SCAN predicts that a (11-20)-oriented surface of rhombohedral InGaPAs [R3m] (10.3 Å film) has an electron affinity χ of 4.07 eV. SevenNet-l3i5 (machine-learned potential) predicts that cubic AlGa3Sb4 [P-43m] has a ΔH_f of -0.14 eV/atom. rev-vdW-DF2 gives a two-dimensional (2D) nanosheet of rhombohedral CrFeBr6 [R3] (1 layer) (remark: not the ground state) a magnetization M of 1.00 μ_B/atom. WC predicts that the neutral O vacancy (next to 6 Mg) in rhombohedral Mg3ZnO4 [R-3m] (32-atom cell, from the pure elements) (remark: doubtful: it includes the strain energy of another functional's geometry) has an energy of formation of 6.88 eV. DFT-PBE predicts that Nb substituting for Hf in HfSiC2 [R3m] (under +2.25% of biaxial strain in the (0001) plane (on the ordered crystal's own axes), 1 in 7) (remark: doubtful) has a net magnetic moment of the simulation cell (spin only) of 0.941 Bohr magnetons. MACE-MPA-0 (machine-learned potential) gives monoclinic In2Ga2AlSbAs4 [Cm] a bulk modulus B_0 of 55 GPa. MACE-MPA-0 (machine-learned potential) gives triclinic K2BaSnO4 [P-1] a volume of 18.2 A^3/atom. DFT (LDA) gives a Sb substitutional on Sn (site 2 of 2) in monoclinic SnGe4 [Cm] (1 in 6) a substitutional energy of 0.64 eV. DFT-PBEsol gives a (010)-oriented surface of monoclinic MgIn2 [C2/m] (8.7 Å film) a surface energy σ of 0.67 J m⁻². DFT-r2SCAN gives Bi substituting for Mn in Rb2MnS2 [Ibam] (1 in 6) (remark: not the ground state) a net magnetic moment of the simulation cell (spin only) of 26 Bohr magnetons and a largest local magnetic moment (spin contribution) of 4.228 Bohr magnetons. DFT (LDA) predicts that a neutral H interstitial in orthorhombic MgZnF4 [Cmmm] (under -2% of biaxial strain in the (001) plane ({001} on the underlying tetragonal axes), 24-atom cell) has a net magnetic moment of the simulation cell (spin only) of 1 Bohr magnetons and a largest local magnetic moment (spin contribution) of 0.540 Bohr magnetons. In experiments on bulk AlN (2H, P63mc), the band gap is 6.2 eV (300 K). HSE06@PBE gives a (10-10)-oriented surface of wurtzite aluminium nitride [P63mc] (8.1 Å film) a theoretical lowest direct band-gap energy E_dir of 3.877 eV. In experiments on Na4OBr2 (I4/mmm), the volume is 21.77 Å³/atom (diffraction). PET-OMAD-S (machine-learned potential) predicts that tetragonal Na4OBr2 [I4/mmm] has a volume of 21.5 A^3/atom. In the lab, PdSe (P42/mbc) shows a volume of 19.50 Å³/atom (153 K, diffraction). DFT (LDA) predicts that tetragonal palladium monoselenide [P42/mmc] has a volume of 21.1 A^3/atom. DFT-PBE gives a (001)-oriented surface of tetragonal LiCoAs [P4/nmm] (18.2 Å film) a vacuum work function of 2.91 eV. DFT-PBE predicts that a thin film exposing the (100) face of tin antimonide (about 9 Å thick, with Pb for the outermost Sn) has a vacuum work function of 4.07 eV. vdW-DF2 predicts that a neutral K interstitial in KCu4S3 [P4/mmm] (32-atom cell) (remark: doubtful) has a D(E) averaged from about 0.4 eV below to about 0.4 eV above E_F of 0.334 states/eV per atom. PBE+D3 gives a two-dimensional (2D) nanosheet of rhombohedral Sb2SSeTe [R3m] (2 layers) (remark: doubtful) an ionization energy of 4.98 eV. RPBE gives rhombohedral HfNb3O8 [R-3m] a D(E) averaged from about 0.4 eV below to about 0.4 eV above E_F of 0.567 states/eV per atom. Experimentally, NaBr (Fm-3m) has an electron affinity of 0.4 eV (experimental parameter quoted from the review by Poole et al.). DFT-r2SCAN predicts that a (001)-oriented surface of rock salt sodium bromide (11.8 Å film) has an electron affinity χ of 1.58 eV. r2SCAN+D3(BJ) predicts that a neutral Al interstitial in wurtzite AlAs [P63mc] (48-atom cell, As-rich) (remark: doubtful: it includes the strain energy of another functional's geometry) has an energy of formation of 5.00 eV. r2SCAN+D3(BJ) predicts that monoclinic Al5PAs3Sb [Cm] (remark: doubtful: it includes the strain energy of another functional's geometry) has a ΔH_f of -0.52 eV/atom. In the lab, SnSe2 (P-3m1) shows a volume of 25.73 Å³/atom (diffraction). PBE+D3(BJ) predicts that 1T-SnSe2 [P-3m1] has a volume of 25.5 A^3/atom. DFT-HSE06 predicts that CdZnSnGeO6 [R3] has a theoretical bandgap of 3.12 eV.